{"compound": "tetragonal TlCuBeSe2", "space_group": "I-4m2", "method": "DFT-HSE06", "theoretical band-gap energy [eV]": 1.15}
{"compound": "gamma-In2S3", "method": "DFT-HSE06", "theoretical band-gap energy [eV]": 1.42, "experimental value": "In2S3 (γ, P-3m1): optical gap = 1.44 eV (300 K, Sb-doped, absorption)"}
{"compound": "trigonal Sr3MgNb2O9", "space_group": "P-3c1", "method": "DFT-r2SCAN", "theoretical band-gap energy [eV]": 3.51}
{"compound": "trigonal Co2AlGe2", "space_group": "P-3m1", "method": "BEEF-vdW", "theoretical band-gap energy [eV]": 0.00}
{"compound": "rhombohedral Na2TiTeO6", "space_group": "R3", "method": "DFT-HSE06", "theoretical band-gap energy [eV]": 4.43}
{"compound": "tetragonal Ti3Ge3Sb2S", "space_group": "P4/nmm", "method": "DFT-r2SCAN", "theoretical band-gap energy [eV]": 0.00}
{"compound": "orthorhombic Nd4PO4I", "space_group": "Cmcm", "method": "DFT-r2SCAN", "remark": "4f levels left out", "theoretical band-gap energy [eV]": 0.28}
{"compound": "tetragonal Tm2BCN", "space_group": "I4mm", "method": "DFT-r2SCAN", "remark": "4f levels left out", "theoretical band-gap energy [eV]": 0.00}
{"compound": "zircon-type TiSiO4", "method": "DFT-HSE06", "theoretical band-gap energy [eV]": 4.38}
{"compound": "cubic Cu2Se", "space_group": "Fm-3m", "method": "DFT-r2SCAN", "theoretical band-gap energy [eV]": 0.00, "experimental value": "band gap = 1.2 eV (fluorite, 300 K, direct, uncertain)"}
{"compound": "tetragonal CrGeTe2", "space_group": "P4/mmm", "method": "DFT-HSE06", "theoretical band-gap energy [eV]": 0.00}
{"compound": "tetragonal PbTiO4", "space_group": "P-421m", "method": "DFT-r2SCAN", "theoretical band-gap energy [eV]": 1.40}
{"compound": "rhombohedral LiMgH3", "space_group": "R-3", "method": "DFT-HSE06", "theoretical band-gap energy [eV]": 4.97}
{"compound": "Sc2GeBr2", "space_group": "R-3m", "method": "r2SCAN+rVV10", "theoretical band-gap energy [eV]": 0.09}
{"compound": "orthorhombic CuAlSeS", "space_group": "I212121", "method": "DFT-HSE06", "theoretical band-gap energy [eV]": 2.66}
{"compound": "ZnZrSb2O8", "space_group": "P2", "method": "DFT-HSE06", "theoretical band-gap energy [eV]": 4.26}
{"compound": "orthorhombic RbI3", "space_group": "Pnma", "method": "DFT-HSE06", "theoretical band-gap energy [eV]": 2.58}
{"compound": "Li3VO4", "space_group": "Pmn21", "method": "DD-RSH-CAM", "theoretical band-gap energy [eV]": 8.24, "experimental value": "optical gap = 3.87 eV (single crystal, UV-visible transmission edge)"}
{"compound": "orthorhombic ThTeF2", "space_group": "Pmmn", "method": "an optimally tuned hybrid with spin-orbit coupling", "theoretical band-gap energy [eV]": 2.16}
{"compound": "orthorhombic LaYSe3", "space_group": "Pnma", "method": "DFT-HSE06", "theoretical band-gap energy [eV]": 2.07}
{"compound": "rhombohedral BiCd2GaO6", "space_group": "R3", "method": "DFT-HSE06", "theoretical band-gap energy [eV]": 1.11}
{"compound": "tetragonal CaHF", "space_group": "P42/mmc", "method": "DFT-HSE06", "theoretical band-gap energy [eV]": 5.05}
{"compound": "tetragonal LuOBr", "space_group": "P4/nmm", "method": "DFT-HSE06", "theoretical band-gap energy [eV]": 5.50}
{"compound": "high-temperature monoclinic BiPO4", "method": "DD-r2SCANH with spin-orbit coupling", "theoretical band-gap energy [eV]": 5.79, "experimental value": "optical gap = 4.2 eV (from a Tauc plot for an indirect gap, at an unstated temperature, by diffuse reflectance, on a powder)"}